According to WC, Ru2PtAg (P3m1, trigonal) ((0001) biaxial strain, ε_∥ = +3%, ε_⊥ = 0) has a calculated band gap of 0.0 eV. At the HSE06@PBE level, AgLiS (Cmcm) (+1% biaxial strain in the (010) plane) shows a calculated band gap of 2.3 eV. At the PBE level, MgZn6O7 (C2/m, monoclinic) shows a calculated band gap of 1.1 eV. At the PW91 level, RhCo (P3m1, trigonal) (12% unlike-species pairs, P3m1 ordering) shows a calculated band gap of 0.0 eV. According to revTPSS, Li3Fe3PdO8 (R-3m) (+1.6% biaxial strain in the (0001) plane, other dimensions held) (remark: doubtful: the gap is so narrow that the bands may be crossed or inverted) has a calculated band gap of 0.1 eV. According to PBEsol, Li2NiIn (F-43m, cubic) (ε_biax = -2.4% in the (111) plane) has a calculated band gap of 0.0 eV. According to HSE06@PBE, Al3PAs2 (Imm2, orthorhombic) has a calculated band gap of 2.1 eV. At the HSE06@PBE level, Si2O3H2 (R-3) (+2.4% uniaxial strain along [0001]) shows a calculated band gap of 8.2 eV. At the optB88-vdW level, PdS2 (palladium disulfide) (P-3m1, trigonal) shows a calculated band gap of 0.0 eV. Experimentally, PdS2 (Pbca) has a band gap of 0.7 eV. According to PBE, VOF (vanadium(III) oxyfluoride) (R-3, rhombohedral) has a calculated band gap of 0.0 eV. According to HSEsol, NaInSi2O6 (C2/c) has a calculated band gap of 5.4 eV. According to r²SCAN, Ru3Ir5 (Amm2) (+1.2% biaxial strain in the (001) plane) has a calculated band gap of 0.0 eV. At the optB88-vdW level, B1 zirconium carbide shows a calculated band gap of 0.0 eV. At the HSE06@PBE level, Cs2LiInCl6 (P4/mmm, tetragonal) (uniaxial strain ∥ [110]: +3.6%, transverse dimensions constant) shows a calculated band gap of 2.3 eV. At the PBEsol level, SrTi2SnO6 (Fm-3m, cubic) shows a calculated band gap of 1.4 eV. According to HSE06, Ga6As (R-3m, rhombohedral) has a calculated band gap of 0.0 eV. At the PBE+D3(BJ) level, Nb2SSe2Te (P3m1, trigonal) ((0001) biaxial strain, ε_∥ = +1%, ε_⊥ = 0) shows a calculated band gap of 0.0 eV. According to HSE06, InScSi2O7 (C2, monoclinic) has a calculated band gap of 5.2 eV. According to HSEsol, CO2 (C2221) has a calculated band gap of 9.0 eV. According to HSE06@PBE, SiGeO4 (Cmmm) (-1.5% uniaxial strain along [001]) has a calculated band gap of 4.8 eV. According to GW (G0W0 from LDA), Ga2InP2As (P3m1, trigonal) (at 6 gigapascals) has a calculated band gap of 0.9 eV. At the PBEsol level, RbKHgO2 (I4mm, tetragonal) (under uniaxial strain of +2.4% in the [001] direction) shows a calculated band gap of 1.9 eV. According to HSE06, BaSe3 (barium triselenide) (P-42_1m, tetragonal) has a calculated band gap of 1.8 eV. Measurements on BaSe3 (P-421m) find a band gap of 1.6 eV (powder, optical absorption edge). At the PBEsol level, InGa5As6 (R3, rhombohedral) shows a calculated band gap of 0.2 eV. At the r²SCAN level, RhCu (R-3m, rhombohedral) shows a calculated band gap of 0.0 eV. According to r²SCAN, Ge4S2SeTe (Pm) (+2% biaxial strain in the (001) plane) has a calculated band gap of 1.0 eV. According to HSEsol, In2YAlN4 (C2) has a calculated band gap of 2.2 eV. At the PBE0@PBE level, ordered Cd0.8Hg0.2Se (P6_3mc, hexagonal) shows a calculated band gap of 1.6 eV. At the PBEsol level, SrMgO2 (Pnma, orthorhombic) (remark: doubtful: this method may have relaxed the cell to another structure than the given one) shows a calculated band gap of 3.0 eV. At the r²SCAN level, D03-ordered triiron aluminide (at 2.5 gigapascals) shows a calculated band gap of 0.0 eV. In the lab, Fe3Al (Fm-3m) at ambient pressure shows a band gap of 0 eV (metallic, no gap). According to LDA, SnZnTe2 (P4/mmm, tetragonal) has a calculated band gap of 0.0 eV. At the GW (G0W0 from PBE) level, BC2N (Pmm2, orthorhombic) shows a calculated band gap of 3.0 eV. When BC2N (phase not stated) is measured, the band gap is 2.0 eV.